Task: estimate the HSE06 result for 4H-Ge (-2.4% [11-20] uniaxial strain, lateral dimensions fixed).
Answer: calculated minimum direct band gap 0.611 eV, ΔE vs. the undeformed cell 6.648 meV atom⁻¹ and axial stress under uniaxial loading (tensile positive) -3.959 GPa

Q: What does MS-PBEl give for NaLiZrF6 in P312?
A: The calculated minimum direct band gap is 7.382 eV.

Task: estimate the HISS result for TeS2 in No. 43.
Answer: calculated minimum direct band gap 2.822 eV

Task: estimate the rVV10 result for β-V2O5 (under uniaxial strain of +1.2% in the [100] direction).
Answer: calculated minimum direct band gap 1.762 eV
When unstrained V2O5 (Pmmn) is measured, the smallest direct gap is 2.3 eV (powder, diffuse reflectance).